Simulation summary

Calculations on Cs2CdF4 (space group I4/mmm, tetragonal) with GGA-PBE yield a volume per atom of 22.3 Å³/atom.
In the lab, NaAlSi (P4/nmm) shows a volume of 21.03 Å³/atom (diffraction). With GGA-PBEsol, we obtain for NaAlSi (space group P4/nmm, tetragonal) a volume per atom of 20.5 Å³/atom.
Calculations on Na3AsS4 (space group P-421c, tetragonal) with PET-OMat-S+D3(BJ) (machine-learned potential) yield a volume per atom of 20.9 Å³/atom.
With EAM (force field), we obtain for Ag2Al5 (space group R-3m, rhombohedral) a volume per atom of 16.7 Å³/atom.
Calculations on Ba2OS (space group P3m1, trigonal) with GGA-PBE yield a volume per atom of 34.8 Å³/atom.
When Ca (Fm-3m) is measured, the volume is 43.34 Å³/atom (diffraction). With GGA-PBEsol, we obtain for fcc Ca a volume per atom of 40.6 Å³/atom.
Calculations on FeCoNi2 (space group P4mm, tetragonal) with GGA-PBEsol yield a volume per atom of 10.6 Å³/atom.
With PET-MAD-S 1.6 (machine-learned potential), we obtain for Al4Sb3As (space group P-43m, cubic) a volume per atom of 27.8 Å³/atom.
With MACE-MPA-0 (machine-learned potential), we obtain for PtNiGeSi (space group P21/m, monoclinic) a volume per atom of 14.6 Å³/atom.
With GGA-PBEsol, we obtain for ZrTa6 (space group R-3, rhombohedral) a volume per atom of 18.2 Å³/atom.
Calculations on KAlTe2 (space group I4/mcm, tetragonal) with r2SCAN meta-GGA yield a volume per atom of 32.7 Å³/atom.
With GGA-PBEsol, we obtain for Hf2TiC3 (space group Immm, orthorhombic) a volume per atom of 11.5 Å³/atom.
With PET-MAD-S 1.6 (machine-learned potential), we obtain for NbMoN2 (space group P-6m2) a volume per atom of 10.4 Å³/atom.
Calculations on FeTeS (space group P21/c, monoclinic) with MACE-MPA-0 (machine-learned potential) yield a volume per atom of 16.5 Å³/atom.
Experimentally, GeCrTe3 (R-3) has a volume of 27.36 Å³/atom (270 K, diffraction). Calculations on GeCrTe3 (space group R-3, rhombohedral) with MACE-MPA-0+D3(BJ) (machine-learned potential) yield a volume per atom of 26.7 Å³/atom.
Experiment gives Al2O3 (R-3c) a volume of 8.49 Å³/atom (298 K, diffraction). With MACE-MPA-0 (machine-learned potential), we obtain for alpha-Al2O3 (space group R-3c, rhombohedral) a volume per atom of 8.7 Å³/atom.
With PET-OMat-S (machine-learned potential), we obtain for InGaSb2 (space group Cm) a volume per atom of 26.4 Å³/atom.
With GGA-PBEsol, we obtain for Na2SnSe3 (space group P-1, triclinic) a volume per atom of 26.4 Å³/atom.
With SevenNet-0 (machine-learned potential), we obtain for HfTiO4 (space group P-421m, tetragonal) a volume per atom of 11.7 Å³/atom.
With PBE+D3, we obtain for CuBiOTe (space group P4/nmm, tetragonal) a volume per atom of 19.5 Å³/atom.
With r2SCAN meta-GGA, we obtain for In3AlTe4 (space group Cmcm, orthorhombic) a volume per atom of 33.2 Å³/atom.
With SevenNet-0 (machine-learned potential), we obtain for InScAl2O6 (space group P21/c, monoclinic) a volume per atom of 11.2 Å³/atom.
Calculations on CSi3 (space group P3m1, trigonal) with GGA-PBEsol yield a volume per atom of 14.5 Å³/atom.
With GGA-PBE, we obtain for GeSi3 (space group P3m1, trigonal) a volume per atom of 21.3 Å³/atom.